Simulation summary

With DD-PBE0+SOC, we obtain for RbCsZn2As2 [P-3m1] a calculated band gap of 0.74 eV.
Calculations on ordered Zr0.25Ti0.75Si [Cm] with r2SCAN+D3(BJ) yield an electronic density of states near the Fermi level (within about 0.2 eV) of 0.353 states/eV per atom.
With PBEsol, we obtain for hcp In an electronic density of states near the Fermi level (within about 0.4 eV) of 0.468 states/eV per atom and a highest phonon frequency at q = 0 for the cell used in the calculation of 116.1 cm^-1.
With HSEsol+SOC, we obtain for Pb1 S1 Se1 Sn1 [P2/m] (+1.6% biaxial strain in the (010) plane, other dimensions held) a strain energy of 7.476 meV per atom and an average in-plane stress (tensile positive) of 2.090 GPa.
Calculations on Ca1 Cd1 Sn1 [P63mc] with LDA yield an electronic density of states near the Fermi level (within about 0.2 eV) of 0.125 states/eV per atom.
Calculations on half-Heusler MgPtSb [F-43m] (+0.5% biaxial strain in the (110) plane) with r2SCAN yield a V/N of 20.9 A^3/atom.
Calculations on monoclinic Ga2Se3 (+1.6% biaxial strain in the (001) plane) with HSE06 yield a calculated Eg (direct) of 2.057 eV, a strain energy of 2.775 meV per atom and an average in-plane stress (tensile positive) of 1.048 GPa. Experiment gives unstrained Ga2Se3 (Cc) a band gap of 2.28 eV (optical absorption edge).
With PBEsol, we obtain for Ag1 Bi1 F4 [I41/amd] (+2.4% biaxial strain in the (001) plane) (remark: without LO-TO splitting) a highest phonon wavenumber at q = 0 (without LO–TO splitting) of 406 cm^-1.
With MACE-MPA-0 (machine-learned potential), we obtain for Ge1 Ru3 Si1 Zn1 [I4/mmm] a bulk modulus B0 of 210 GPa.
With B3PW91, we obtain for Al1 As6 B1 Ga2 Y2 [C2] (remark: doubtful: it includes the strain energy of another functional's geometry) an excess enthalpy over a mechanical mixture of C2221 YGaAlAs3 and C2221 YGaBAs3 of -5.723 meV per atom.
Calculations on Y6Cr2InN3 [C2/m] with PBEsol (remark: not the ground state) yield an excess enthalpy over a mechanical mixture of R-3m Y2InN and R-3m Y2CrN of -8.702 meV per atom, a Hill-averaged Poisson ratio of 0.257, a longitudinal sound velocity vl (polycrystalline) of 4.928 km/s, a transverse elastic wave velocity in the polycrystal of 2.819 km/s and a Debye temperature derived from elastic moduli of 345.2 K.
With PBEsol+SOC, we obtain for Al5 V2 Zn1 [Cmmm] a calculated band gap of 0.00 eV.